ordered TiSi0.5Ge0.5 (Pmmm, #47) / LDA (VWN) / calculated VBM–CBM gap: 0.00 eV
MoNbTe4 (P-6m2, #187), neutral Te interstitial, 24 atoms per supercell, pure elements as reference / rVV10 / E_f: 2.76 eV
Mg3SSeTe (P3m1, #156), (11-20) surface, 8.5 Å thick film / PET-OMat-S (machine-learned potential) / specific surface energy: 0.34 J m⁻²
TiWAl4 (Amm2) / PBEsol / mean atomic volume: 15.2 Å³/atom
rhombohedral ZnIn2S4 (R3m), sheet, 2 layers / PBE+D3(BJ) / average nearest-neighbour interatomic distance: 2.437 Å / out-of-plane distance between the outermost atoms: 21.81 Å / mean interlayer distance: 12.34 Å
wurtzite zinc telluride (P6_3mc, #186), (10-10) surface, 15.1 Å thick film / RPBE+D3 / electron affinity: 3.52 eV; vs experimental value: ZnTe (F-43m): electron affinity = 3.53 eV
SnGeS3Se (C2/m), neutral S vacancy (next to 2 Ge and 1 Sn), 24-atom cell, from the pure elements / LDA / E_f: 1.09 eV
Al3Co (Pm-3m, #221) / PBE (remark: doubtful: it includes the strain energy of another functional's geometry) / ΔE_mix vs. Fm-3m Al and Fm-3m Co: -218.9 meV per atom
ordered Mg0.5Zn0.5O (P3m1, #156), (11-20) surface, 4.9 Å thick film / PET-OMat-S (machine-learned potential) / specific surface energy: 1.15 J m⁻²
Nb2SnV (Ama2, #40) / PBE / enthalpy of mixing ΔH_mix from the Pm-3n end members V3Sn and Nb3Sn: 30.23 meV per atom
Co2NbNi (P4/mmm, #123), Zr on the Nb site, Zr doping level: 25% / PBEsol (remark: doubtful: the average over energy may be far from the value at the Fermi level itself, and can even change the other way) / near-EF spin polarization: -38.30 %
ordered Mg0.5Zn0.5S0.5Se0.5 (P3m1, #156), neutral Mg interstitial, supercell size: 36 atoms / PBE / calculated max. energy gap near EF: 1.112 eV / calculated HOMO-LUMO energy gap ΔEHL: 0.034 eV